{"compound": "cubic LAO", "system": "uniaxial strain ∥ [111]: -1.5%", "method": "DFT-PBEsol", "average volume per atom [A^3/atom]": 11, "experimental value": "unstrained LaAlO3 (Pm-3m): volume 11.08 Å³/atom (diffraction)"}
{"compound": "CuCrNI", "space_group": "R3m, No. 160", "system": "at p = 2 GPa", "method": "rev-vdW-DF2", "remark": "not the ground state", "change in cell volume [%]": -3.784}